Experiment gives Na2Si2O5 (phase not stated) a formation enthalpy of -2473.6 kJ/mol (298 K). According to r2SCAN+rVV10, Na2Si2O5 (Cc) has a formation energy of -2.75 eV per atom. According to PBEsol, for the best-conducting or the mean polarisation, LiMgB (F-43m) (wavelength: 250, thickness: 10) (remark: above a zero of ε1 at 3.03 eV that is too damped to count) has an energy of the lowest plasmon for the best-conducting or the mean polarisation of 12.98 eV. At the hybrid DFT (HSE06) level, SnF3 (Fm-3m) shows a calculated least direct gap of 4.62 eV. At the r2SCAN+rVV10 level, YMgS2 (R-3m) shows a net magnetic moment of 0.00 μB per atom. At the r2SCAN, for the best-conducting or the mean polarisation level, Ba2Au (Pnma) shows an energy of the lowest plasmon for the best-conducting or the mean polarisation of 8.54 eV. At the DFT (r2SCAN) level, Ti2AgNdO6 (Cmcm) shows a density of 6.43 g/cm³ and an energy above competing phases of 26 meV/atom. According to DFT (PBEsol), In2AcYLa4 (I4/mmm) has a density of 7.36 g/cm³ and a states at Fermi level of 1.35 per eV per atom. At the r2SCAN+rVV10 level, ZrSiTe (P-6m2) shows a net magnetic moment of 0.00 μB per atom. According to r2SCAN+rVV10, from the optical spectrum, Bi2ZnSr (I4/mmm) has a plasma energy of the free electrons of 4.07 eV. At the PBE, for the best-conducting or the mean polarisation level, Bi4Li2Na3 (I4/mmm) (wavelength: 633, thickness: 10) shows an energy of the lowest plasmon for the best-conducting or the mean polarisation of 4.75 eV. Measurements on NbN (phase not stated) find a formation enthalpy of -236.4 kJ/mol (298.15 K). At the DFT (r2SCAN) level, rock-salt NbN shows a formation energy of -1.11 eV per atom. According to r2SCAN+rVV10, Be4Pt3 (I4/mmm) has a formation energy of -0.68 eV per atom. In the lab, RuO2 (P42/mnm) shows a volume of 10.45 Å³/atom (diffraction). According to DFT (r2SCAN), rutile-type RuO2 has a volume of 10.5 Å³ per atom. According to hybrid DFT (HSE06), Ag2KSbS4 (I-42m) has a calculated least direct gap of 2.07 eV and a calculated band gap with spin-orbit coupling of 1.27 eV. According to an optimally tuned hybrid with spin-orbit coupling, RbI2 (P-1) has a calculated band gap of 2.20 eV. At the DFT (r2SCAN) level, KCaAlF6 (P312) shows a volume of 15.9 Å³ per atom. At the DFT (r2SCAN) level, LiCoSeS (P3m1) shows a net magnetic moment of 0.00 μB per atom. According to r2SCAN+rVV10, PtK2P2 (Cmcm) has a net magnetic moment of 0.00 μB per atom. According to DFT (r2SCAN), PdP2 (C2/c) (remark: without LO-TO splitting) has a highest zone-center phonon frequency of 462 cm⁻¹. According to DFT (r2SCAN), BaNiSb (P-6m2) (remark: the magnetic order is undecided) has a largest atomic moment of 0.16 μB, a magnetisation of 0.03 T, a size of the spin polarisation at Fermi level of 42 % and a lead of parallel spins over the best other order of 1 meV per magnetic atom. According to Boltzmann equation in PET-MAD, on a structure that the potential relaxed and DFT didn't, BaCa2P2 (P-3m1) (temperature: 300) has a share of the lattice thermal conductivity that is tunnelling between modes at 300 K by the Boltzmann equation in a learned potential of 2 %, a share of the heat-carrying phonons' scattering that is by four-phonon collisions at 300 K by the Boltzmann equation in a learned potential of 7 % and a free path beyond which half of the heat is carried at 300 K by the Boltzmann equation in a learned potential of 49.5 nm. At the derived from HSE06 and from r2SCAN's bands with HSE06's correction to the gap (with spin-orbit coupling) level, Sn2Cs2O3 (R-3m) (temperature: 300, carriers: holes, doping: 19) shows a calculated band gap with spin-orbit coupling of 1.61 eV. According to r2SCAN with spin-orbit coupling, AuBrCl2 (C2/m) has a spin splitting at the valence edge in r2SCAN of 0.000 meV, a Rashba coefficient of the valence edge in r2SCAN of 0.00 eV Å, a spin splitting at the conduction edge in r2SCAN of 0.000 meV, a Rashba coefficient of the conduction edge in r2SCAN of 0.00 eV Å and a valley splitting of the valence edge in r2SCAN of 0.000 meV. As measured, GaLaO3 (orthorhombic perovskite, Pnma) has a band gap of 4.4 eV. At the hybrid DFT (HSE06) level, GaLaO3 (Imma) shows a calculated least direct gap of 5.31 eV.